At the LDA level, the Al$_{4}$Mg(10$\bar{1}$1) surface (R$\bar{3}$m, rhombohedral) (d$_{slab}$ = 10.1 Å) (remark: doubtful: it includes the strain energy of another functional's geometry) shows a γ$_{surf}$ of 1.03 J/m^2.
At the WC level, the B$_{2}$Fe(100) surface (Pnma, orthorhombic) (d$_{slab}$ = 11.9 Å) shows an E$_{vac}$ − E$_{F}$ of 5.26 eV.
At the GGA-PBE level, substitutional vanadium in bcc Ta (1/32 substitution) shows a cell length a of 3.309 Å, a mean dopant–neighbour distance over the 8 closest atoms of 2.818 Å and a volume change per atom of -0.748 %.
Experimentally, MgO (Fm-3m) has a surface energy of 1.2 J/m² (experimental). According to GGA-PBE, the B1 MgO(110) surface (d$_{slab}$ = 10.4 Å) has a γ$_{surf}$ of 2.14 J/m^2.
At the r2SCAN+rVV10 level, the C$_{3}$NbTaTi(110) surface (I4mm, tetragonal) (d$_{slab}$ = 4.4 Å) (remark: doubtful: it includes the strain energy of another functional's geometry) shows a γ$_{surf}$ of 2.09 J/m^2.
At the GGA-PBE level, C-site N (site 6 of 6) in C$_{2}$SiTi (P3m1, trigonal) (1/18 substitution) (remark: doubtful: it includes the strain energy of another functional's geometry) shows a substitution energy E$_{sub}$ of -2.43 eV.
As measured, the (110) surface of GaP (F-43m) has an ionisation energy of 6.01 eV ((110) face). According to GGA-PBEsol, the 3C-GaP(110) surface (d$_{slab}$ = 7.7 Å) has an ionization potential (IP) of 5.35 eV.
At the rev-vdW-DF2 level, GeSb$_{2}$Se$_{4}$ (R3m, rhombohedral) shows a ΔH$_{f}$ of -0.25 eV/atom.
Experimentally, undoped Cu3S4Ta (P-43m) has an optical gap of 2.7 eV (at an unstated temperature, by optical absorption). At the RPBE level, neutral interstitial F in sulvanite-type Cu$_{3}$S$_{4}$Ta (P$\bar{4}$3m, cubic) (32-site supercell) shows a theoretical widest DOS gap near the Fermi level E$_{F}$ of 1.929 eV and a theoretical ε(lowest unoccupied) − ε(highest occupied) of 0.000 eV.
At the r²SCAN level, a neutral Cu interstitial in HfGeZrTiO8 (C2) (24-atom cell) shows a total magnetic moment per cell of 1 Bohr magnetons and a largest on-site spin moment of 0.791 Bohr magnetons.
When NZr (Fm-3m) is measured, the formation enthalpy is -87 kcal/mol, or -1.89 eV/atom (298 K). At the LDA level, rock-salt NZr (Fm$\bar{3}$m, cubic) shows a ΔH$_{f}$ of -2.19 eV/atom.
According to LDA, a freestanding sheet of CaCl$_{2}$ (R$\bar{3}$m, rhombohedral) (layer count 3) has an ionization potential (IP) of 7.92 eV.
At the GGA-PBEsol level, a neutral Pb interstitial in Pb2SSe (R-3m) (28-atom cell, from the pure elements) (remark: doubtful: it includes the strain energy of another functional's geometry) shows a ΔE$_{f}$ of 2.11 eV.
According to HSE06@PBE, the rutile GeO$_{2}$(110) surface (P4$_{2}$/mnm, tetragonal) (d$_{slab}$ = 9.4 Å) has an electron affinity of 6.11 eV.
In experiments on Te (P3121), a = 4.45, c = 5.91 Å (hexagonal (trigonal symmetry)). At the PBE+D3(BJ) level, Te-I shows a cell length a of 4.374 Å and a unit cell dimension c of 5.936 Å.
At the GGA-PBE level, a neutral O vacancy (site 1 of 4) in GeHf$_{4}$O$_{16}$Si$_{2}$Sn (P$\bar{4}$m2, tetragonal) (24-site supercell) shows an average outward displacement of the defect's nearest neighbors of -0.241 Å and a largest displacement of a host atom of 0.248 Å.